DFT results

[r2SCAN+rVV10] tetragonal CuAu2TaTe4 [#111]: volume = 28.4 Å³/atom
[r²SCAN] tetragonal ordered Ga0.8Al0.2N [#115]: volume = 11.2 Å³/atom
[r²SCAN] rhombohedral Ti4Pb2C3 [#166]: volume = 15.1 Å³/atom
[r²SCAN] hexagonal LaPdGe [#194]: volume = 23.2 Å³/atom
[revTPSS] tetragonal Sr4Sb2O [#122]: volume = 40.9 Å³/atom
[r²SCAN] h-ScN [P63/mmc]: volume = 13.4 Å³/atom [experimental value: ScN (Fm-3m): volume = 11.46 Å³/atom (diffraction)]
[r²SCAN] hexagonal VB3 [#194]: volume = 7.8 Å³/atom
[r2SCAN+rVV10] orthorhombic HgBe2Te3 [#36]: volume = 25.8 Å³/atom
[r²SCAN] K3HgInTeS3 [P21/c]: volume = 31.9 Å³/atom
[r²SCAN] tetragonal ThSn2O4 [#139]: volume = 16.9 Å³/atom
[r2SCAN+rVV10] NbW2Mo2As4 [P4/m]: volume = 17.1 Å³/atom
[r²SCAN] Hf2TiN3 [P-3m1]: volume = 10.9 Å³/atom
[r2SCAN+rVV10] TiNb12Se25 [Pm]: volume = 26.0 Å³/atom
[r²SCAN] T-yttrium orthotantalate: volume = 12.3 Å³/atom [experimental value: YTaO4 (P2/c): volume = 12.22 Å³/atom (diffraction)]
[r2SCAN+rVV10] BaDyCuSe3 [Cmcm]: volume = 25.3 Å³/atom
[r²SCAN] NdNiSb2 [P4/nmm]: volume = 23.6 Å³/atom
[r²SCAN] MgAl2GeN4 [Pc]: volume = 11.0 Å³/atom
[r²SCAN] trigonal Sc7In2B10Sb [#156]: volume = 13.3 Å³/atom
[r2SCAN+rVV10] tetragonal SrAgAuSnS4 [#82]: volume = 23.2 Å³/atom
[r²SCAN] orthorhombic Nb15O37 [#69]: volume = 14.1 Å³/atom
[r²SCAN] rhombohedral Li2MgZr2N4 [#166]: volume = 10.7 Å³/atom
[r²SCAN] hexagonal close-packed elemental magnesium: volume = 22.6 Å³/atom [experimental value: volume = 23.24 Å³/atom (diffraction)]
[r²SCAN] orthorhombic MoOsIr2 [#63]: volume = 14.3 Å³/atom
[r²SCAN] triclinic Na9CaZr24N36 [#2]: volume = 13.3 Å³/atom